First-principles data

GGA-PBE run on rhombohedral ZnSnO₃ (No. 161), In incorporated on the Sn sublattice, 1 in 8 finished: lattice parameter a = 5.352 angstrom, lattice parameter c = 14.28 angstrom, mean dopant-site bond length (CN = 6) = 2.190 angstrom, volume change per atom = 0.485 %
GGA-PBEsol run on tetragonal PtHgIn (No. 131), Au incorporated on the Pt sublattice, 12.5% Au finished: lattice parameter a = 4.499 angstrom, lattice parameter c = 6.485 angstrom, mean dopant-site bond length (CN = 8) = 2.831 angstrom, volume change per atom = 0.822 %
GGA-PBEsol run on tetragonal RbCu₄S₃ (No. 123), Se incorporated on the S sublattice (8-fold site), 1 in 12 finished: lattice parameter a = 3.851 angstrom, lattice parameter c = 9.445 angstrom, mean dopant-site bond length (CN = 8) = 2.523 angstrom, volume change per atom = 1.112 %
GGA-PBE run on WC-type MoC finished: lattice parameter a = 2.913 angstrom, lattice parameter c = 2.824 angstrom; vs lab value: a = 2.898, c = 2.809 Å (γ, x-ray diffraction)
GGA-PBEsol run on ScSe, slab cut parallel to the (001) plane, about 8 Å thick finished: lattice parameter a = 3.813 angstrom, ⟨d_NN⟩ = 2.609 angstrom, out-of-plane distance between the outermost atoms = 5.792 angstrom
r2SCAN meta-GGA run on InGaP2 (R-3m) finished: lattice parameter a = 3.750 angstrom, lattice parameter c = 18.43 angstrom
GGA-PBEsol run on Si3C2Ge (I-4m2), N substituting for C, 10% N finished: lattice parameter a = 3.156 angstrom, lattice parameter c = 15.67 angstrom, mean dopant-site bond length (CN = 4) = 1.891 angstrom, volume change per atom = -1.527 %
GGA-PBE run on rhombohedral Hf₃TiN₄ (No. 166), C incorporated on the N sublattice (next to 6 Hf), 25% C finished: lattice parameter a = 3.199 angstrom, lattice parameter c = 31.02 angstrom, mean dopant-site bond length (CN = 6) = 2.271 angstrom, volume change per atom = 1.996 %
GGA-PBEsol run on TiO₂-II finished: lattice parameter a = 4.539 angstrom, cell parameter along the b axis = 5.498 angstrom, lattice parameter c = 4.882 angstrom, ρ = 4.354 g/cm^3, ⟨d_NN⟩ = 1.869 angstrom, minimum interatomic distance = 1.869 angstrom; vs lab value: a = 4.531, b = 5.501, c = 4.906 Å (powder, on the paper's own axes), density 4.33 g/cm³ (columbite TiO2-II)
GGA-PBEsol run on orthorhombic Al₂Cu (No. 63) finished: lattice parameter a = 3.763 angstrom, cell parameter along the b axis = 11.66 angstrom, lattice parameter c = 3.896 angstrom
GGA-PBEsol run on orthorhombic LiCl (No. 71), S incorporated on the Cl sublattice, under +1.6% of biaxial strain in the (110) plane, 1 in 16 finished: lattice parameter a = 3.592 angstrom, cell parameter along the b axis = 3.636 angstrom, lattice parameter c = 5.142 angstrom, mean dopant-site bond length (CN = 6) = 2.578 angstrom, volume change per atom = 1.168 %
GGA-PBEsol run on rhombohedral SnSiGe₂ (No. 160), B incorporated on the Si sublattice (site 2 of 2), 1 in 8 finished: lattice parameter a = 4.064 angstrom, lattice parameter c = 40.46 angstrom, mean dopant-site bond length (CN = 4) = 2.198 angstrom, volume change per atom = -2.740 %